At the r²SCAN+rVV10 level, As<sub>2</sub>Se<sub>3</sub> (No. 166) shows a net magnetic moment of 0.00 μB/atom.
At the r²SCAN+U level, BaHgCrF<sub>4</sub> (No. 66) shows a net magnetic moment of 0.00 μB/atom.
At the DFT (r²SCAN) level, double perovskite Sr<sub>2</sub>CrSbO<sub>6</sub> (No. 12) shows a band gap of the r2SCAN run from which G0W0 starts of 1.69 eV.
According to r2SCAN meta-GGA, Sc3MgFe2Si4 (Cm) has a largest atomic moment of 1.86 μB, a magnetisation of 0.01 T, a size of the spin polarisation at Fermi level of 2 % and a lead of parallel spins over the best other order of -52 meV per magnetic atom.
At the r2SCAN meta-GGA level, BaAu4Ga4 (I422) shows a density of 10.24 g/cm³, an energy above competing phases of -9 meV/atom, a cohesive energy of 3.47 eV/atom and a states at Fermi level of 0.17 per eV per atom.
At the r2SCAN meta-GGA level, MoGeSi (I4mm) shows a density of 7.67 g/cm³, an energy above competing phases of 51 meV/atom, a cohesive energy of 4.98 eV/atom and a states at Fermi level of 0.07 per eV per atom.
According to r2SCAN meta-GGA, Pt<sub>2</sub>ZnBi<sub>2</sub> (No. 71) has a formation energy of -0.23 eV/atom.
At the HSE06 hybrid DFT level, Au<sub>2</sub>O(PO<sub>4</sub>) (No. 2) shows a theoretical band gap of 2.74 eV.
At the DFT (PBE) level, CaY3H4 (R-3m) shows a largest atomic moment of 0.06 μB, a magnetisation of 0.04 T, a size of the spin polarisation at Fermi level of 35 % and a lead of parallel spins over the best other order of 4 meV per magnetic atom.
According to r2SCAN meta-GGA, MnCoSi (No. 189) has a net magnetic moment of 1.42 μB/atom.
At the r²SCAN+U level, CrTi(BO<sub>3</sub>)<sub>2</sub> (No. 148) shows a density of 3.98 g/cm³ and an energy above competing phases of -2 meV/atom.
According to r2SCAN meta-GGA, ZrTiF6 (Fm-3m) has a volume of 17.3 Å³/atom. Experiment gives it a volume of 17.29 Å³/atom (diffraction).
At the r2SCAN meta-GGA level, TlCu2GaSe4 (I-42m) shows a density of 6.29 g/cm³, an energy above competing phases of 18 meV/atom, a cohesive energy of 3.29 eV/atom and a states at Fermi level of 0.06 per eV per atom.
According to r²SCAN+U fit to orders, BaNiF<sub>4</sub> (No. 36) has a magnon bandwidth by the fit to orders of 29 meV, a Curie-Weiss temperature by the fit to orders of -117 K, a magnon speed by the fit to orders of 14.9 km/s and a mean-field Néel temperature by the fit to orders of 113 K.
According to r²SCAN+U, Cr<sub>3</sub>F<sub>7</sub> (No. 63) has a net magnetic moment of 0.00 μB/atom.
At the r²SCAN+rVV10 level, IrSiS3 (R-3) shows a formation energy of -0.51 eV/atom.
At the DFT-LDA level, Lu<sub>3</sub>Ni<sub>2</sub>TaO<sub>9</sub> (No. 19) (compare: mixture) shows a volume in LDA of 10.58 Å³ per atom, a formation energy in LDA of -2.912 eV per atom and a largest moment on an atom in LDA of 1.30 μB.
At the r²SCAN+rVV10 level, Hf<sub>4</sub>TaNb<sub>3</sub>O<sub>18</sub> (No. 1) (NM calculation) shows a density of 9.16 g/cm³.
According to r2SCAN meta-GGA, ThMn<sub>2</sub>GeC (No. 63) has a largest atomic moment of 2.88 μB, a magnetisation of 0.00 T, a size of the spin polarisation at Fermi level of 0.0 % and a lead of parallel spins over the best other order of -235 meV per magnetic atom.
At the r2SCAN meta-GGA level, GdYZr3N5 (R3m) (remark: the magnetic order is undecided) shows a largest atomic moment of 6.91 μB, a magnetisation of 0.63 T, a size of the spin polarisation at Fermi level of 1 % and a lead of parallel spins over the best other order of 2 meV per magnetic atom.
According to r²SCAN+rVV10, LiFe2RuO6 (R3) has a theoretical least direct gap of 1.09 eV.
According to r2SCAN meta-GGA, DyMn<sub>4</sub>O<sub>8</sub> (No. 8) (remark: 4f moments left out) has a net magnetic moment of 0.23 μB/atom.
According to r²SCAN+D4, (H<sub>3</sub>O)Cl<sub>3</sub> (No. 12) has a density of 1.59 g/cm³ and an energy above competing phases of 26 meV/atom.
At the DD-r²SCANH with spin-orbit coupling level, Li<sub>7</sub>Y<sub>3</sub>Ag<sub>2</sub>P<sub>6</sub> (No. 157) shows a theoretical band gap of 0.95 eV.